DFT results

r2SCAN gives Ni in Fm-3m an elastic stiffness coefficient c66 of 149 GPa.

r2SCAN gives zircon-type TbVO4 an elastic stiffness coefficient c66 of 17.2 GPa. In the lab, TbVO4 (I41/amd) shows a C66 of 13.1 GPa.

r2SCAN gives orthorhombic perovskite ScAlO3 an elastic stiffness coefficient c66 of 169 GPa.

r2SCAN gives α-As (remark: it relaxed far from the starting structure) an elastic stiffness coefficient c66 of 47.2 GPa. Experiment gives As (R-3m) a C66 of 50 GPa (single crystal, ultrasonic pulse echo).

r2SCAN predicts that BeTe in F-43m, #216 has an elastic stiffness coefficient c66 of 52.0 GPa.